{"formula": "orthorhombic C2Cl4N3Bi", "sg": "Cmcm", "xc": "DFT (LDA)", "remark": "doubtful: it includes the strain energy of another functional's geometry", "ΔEf [eV per atom]": -0.07}
{"formula": "monoclinic ZnBr3", "sg": "C2", "xc": "DFT (LDA)", "remark": "doubtful: it includes the strain energy of another functional's geometry", "ΔEf [eV per atom]": -0.94}
{"formula": "hexagonal InBa2", "sg": "P-62m", "xc": "DFT-PBEsol", "ΔEf [eV per atom]": -0.31}
{"formula": "CdCoSe2", "sg": "P-4m2", "xc": "DFT (LDA)", "remark": "not the ground state; doubtful: it includes the strain energy of another functional's geometry", "ΔEf [eV per atom]": 0.16}
{"formula": "Cd3HgSe2Te2", "sg": "Amm2", "xc": "DFT-PBEsol", "ΔEf [eV per atom]": -0.38}
{"formula": "orthorhombic IrRu3", "sg": "Pmm2", "xc": "DFT (LDA)", "remark": "doubtful: it includes the strain energy of another functional's geometry", "ΔEf [eV per atom]": -0.02}
{"formula": "cubic CrSrF6", "sg": "Fm-3m", "xc": "DFT (LDA)", "remark": "doubtful: it includes the strain energy of another functional's geometry", "ΔEf [eV per atom]": -3.19}
{"formula": "cubic GaCr3", "sg": "Pm-3n", "xc": "MS-PBEl", "ΔEf [eV per atom]": 0.08, "experimental value": "formation enthalpy = -47.1 kJ/mol, or -0.122 eV per atom (give or take 0.019, by high-temperature direct synthesis calorimetry)"}
{"formula": "orthorhombic silver gallium selenide (AgGaSe2)", "sg": "Ibam", "xc": "DFT-r2SCAN", "ΔEf [eV per atom]": -0.45, "experimental value": "AgGaSe2 (I-42d): formation enthalpy = -239.4 kJ/mol (298 K, EMF)"}
{"formula": "orthorhombic Al2GaAu2", "sg": "Cmc21", "xc": "DFT-HSE06", "ΔEf [eV per atom]": -0.24}
{"formula": "orthorhombic PtHf", "sg": "Pmma", "xc": "DFT-r2SCAN", "ΔEf [eV per atom]": -1.09, "experimental value": "PtHf (Cmcm): formation enthalpy = -1.171 eV/atom (experimental value quoted from Gachon et al.)"}
{"formula": "TiW4Si3C8", "sg": "P3m1", "xc": "DFT-HSE06", "remark": "doubtful: it includes the strain energy of another functional's geometry", "ΔEf [eV per atom]": 0.33}
{"formula": "Cs2CuRhF6", "sg": "Fm-3m", "xc": "DFT-HSE06", "ΔEf [eV per atom]": -2.18}
{"formula": "CoRu2Ni3Si6", "sg": "P4mm", "xc": "MACE-MPA-0 (machine-learned potential)", "ΔEf [eV per atom]": -0.46}
{"formula": "rhombohedral Mg2PbAs2O8", "sg": "R-3", "xc": "DFT-HSE06", "ΔEf [eV per atom]": -1.85}
{"formula": "cubic InCuCo4", "sg": "F-43m", "xc": "MS-PBEl", "remark": "doubtful: it includes the strain energy of another functional's geometry", "ΔEf [eV per atom]": 0.15}
{"formula": "B7NAs6", "sg": "I-4m2", "xc": "DFT-r2SCAN", "ΔEf [eV per atom]": 0.01}
{"formula": "tetragonal Ni2TiHfGe4", "sg": "P4mm", "xc": "DFT-r2SCAN", "ΔEf [eV per atom]": -0.47}
{"formula": "Ti3Ni4", "sg": "I4/mmm", "xc": "DFT-PBEsol", "ΔEf [eV per atom]": -0.36}
{"formula": "orthorhombic Hg3SnSe2Te2", "sg": "Cmm2", "xc": "DFT-r2SCAN", "ΔEf [eV per atom]": -0.18}
{"formula": "hexagonal arsenic pentachloride (AsCl5)", "sg": "P63/mmc", "xc": "DFT (LDA)", "ΔEf [eV per atom]": -0.62}
{"formula": "trigonal ZrHf2S4Te2", "sg": "P-3m1", "xc": "MACE-MPA-0 (machine-learned potential)", "remark": "doubtful: it includes the strain energy of another functional's geometry", "ΔEf [eV per atom]": -1.30}
{"formula": "tetragonal FeVSrP2", "sg": "I-4m2", "xc": "DFT-r2SCAN", "remark": "doubtful", "ΔEf [eV per atom]": -0.92}
{"formula": "orthorhombic LuGe3", "sg": "Cmcm", "xc": "DFT-r2SCAN", "ΔEf [eV per atom]": -0.41}
{"formula": "orthorhombic CaCd3O4", "sg": "Cmmm", "xc": "MACE-MPA-0 (machine-learned potential)", "ΔEf [eV per atom]": -1.65}
{"formula": "orthorhombic Ni5IrWTa", "sg": "Amm2", "xc": "OFR2", "remark": "doubtful: it includes the strain energy of another functional's geometry", "ΔEf [eV per atom]": -0.27}
{"formula": "orthorhombic MgAg2GeS2Se2", "sg": "Fmm2", "xc": "DFT-HSE06", "ΔEf [eV per atom]": -0.59}
{"formula": "trigonal Al2Cu3RhHf2", "sg": "P3m1", "xc": "DFT-HSE06", "remark": "doubtful: it includes the strain energy of another functional's geometry", "ΔEf [eV per atom]": -0.53}
{"formula": "tetragonal RhNiHf2", "sg": "P4/mmm", "xc": "PET-OMat-S (machine-learned potential)", "ΔEf [eV per atom]": -0.63}
{"formula": "tetragonal ScCuS2", "sg": "I-42d", "xc": "vdW-DF", "ΔEf [eV per atom]": -1.37}
{"formula": "monoclinic Y5Ge2O12", "sg": "C2/m", "xc": "BEEF-vdW", "ΔEf [eV per atom]": -2.97}
{"formula": "monoclinic Sn2As3O10", "sg": "Cm", "xc": "DFT (LDA)", "remark": "doubtful: it includes the strain energy of another functional's geometry", "ΔEf [eV per atom]": -1.34}